{"formula": "InZr₂Sc₃", "sg": "Pmc2₁", "xc": "r²SCAN", "volume [Å³ per atom]": 23}
{"formula": "Mg₃EuSiN₄", "sg": "I4₁/a", "measured": "volume = 12.47 Å³/atom (293 K, diffraction)", "xc": "r²SCAN", "volume [Å³ per atom]": 12}
{"formula": "InAu", "sg": "Cmcm", "xc": "r²SCAN", "volume [Å³ per atom]": 21}
{"formula": "VCeSbO₆", "sg": "P3̄1c", "xc": "r2SCAN+U", "volume [Å³ per atom]": 13}
{"formula": "ScMgHfZr3", "sg": "P21/m", "xc": "r²SCAN", "volume [Å³ per atom]": 24}
{"formula": "AlAu₆Zr", "sg": "C2/m", "xc": "r²SCAN", "volume [Å³ per atom]": 18}
{"formula": "Mg8In5Ga", "sg": "I-4", "xc": "r²SCAN", "volume [Å³ per atom]": 23}
{"formula": "FeAu3", "sg": "P4/mmm", "xc": "r²SCAN", "volume [Å³ per atom]": 16}
{"formula": "Pd₉WMg₂", "sg": "P4/mmm", "xc": "r²SCAN", "volume [Å³ per atom]": 15}
{"formula": "Na2PaSnSe4", "sg": "P2/m", "xc": "r2SCAN+rVV10", "volume [Å³ per atom]": 26}
{"formula": "Pd₆Mn₂V", "sg": "Fmmm", "xc": "r²SCAN", "volume [Å³ per atom]": 15}
{"formula": "C₅H₅ClCuN₃O₂", "sg": "P2₁/c", "measured": "volume = 11.16 Å³/atom (100 K, diffraction)", "xc": "r2SCAN+rVV10", "volume [Å³ per atom]": 11}
{"formula": "MnNbB₂", "sg": "Pnma", "xc": "r²SCAN", "volume [Å³ per atom]": 10}
{"formula": "Rh₃ZrGe₂", "sg": "P6₃/mmc", "xc": "r²SCAN", "volume [Å³ per atom]": 15}
{"formula": "Al₅Pt₂Ba", "sg": "Immm", "xc": "r²SCAN", "volume [Å³ per atom]": 20}
{"formula": "Ga₂K₂As₂O₇", "sg": "P3̄m1", "xc": "r²SCAN", "volume [Å³ per atom]": 17}
{"formula": "CoCrSi", "sg": "Pnma", "xc": "r²SCAN", "volume [Å³ per atom]": 12}
{"formula": "HoNdCs₂O₄", "sg": "P3̄m1", "xc": "r²SCAN", "volume [Å³ per atom]": 19}
{"formula": "VZn₂Tl₃F₉", "sg": "P3̄m1", "xc": "r2SCAN+U", "volume [Å³ per atom]": 14}
{"formula": "Ir₄Sr₂Ge₃Sb", "sg": "P4̄m2", "xc": "r²SCAN", "volume [Å³ per atom]": 20}
{"formula": "PtRh₆Fe", "sg": "P4/mmm", "xc": "r²SCAN", "volume [Å³ per atom]": 14}
{"formula": "Na2Mn2VSe6", "sg": "C2/m", "xc": "r²SCAN", "volume [Å³ per atom]": 22}
{"formula": "Eu(H₂PO₄)₂·H₂O", "sg": "P1̄", "xc": "r2SCAN+rVV10", "volume [Å³ per atom]": 11}
{"formula": "U2Pt2Sn", "sg": "P42/mnm", "xc": "r²SCAN", "volume [Å³ per atom]": 23}
{"formula": "ReCs₂IBr₅", "sg": "I4mm", "xc": "r2SCAN+rVV10", "volume [Å³ per atom]": 35}
{"formula": "ZnRhCa", "sg": "Imma", "xc": "r²SCAN", "volume [Å³ per atom]": 18}
{"formula": "C14H22I2N2O4PtS2", "sg": "P-1", "measured": "volume = 11.92 Å³/atom (293 K, diffraction)", "xc": "r2SCAN+rVV10", "volume [Å³ per atom]": 11}
{"formula": "InNb₄Ta₃", "sg": "P4/mmm", "xc": "r²SCAN", "volume [Å³ per atom]": 18}
{"formula": "AuCu₄", "sg": "Immm", "xc": "r²SCAN", "volume [Å³ per atom]": 13}
{"formula": "GaPt₁₄Pd", "sg": "Amm2", "xc": "r²SCAN", "volume [Å³ per atom]": 15}
{"formula": "Cu₂LaCa", "sg": "P6₃/mmc", "xc": "r²SCAN", "volume [Å³ per atom]": 23}
{"formula": "CuLaP₂", "sg": "Fmm2", "xc": "r²SCAN", "volume [Å³ per atom]": 19}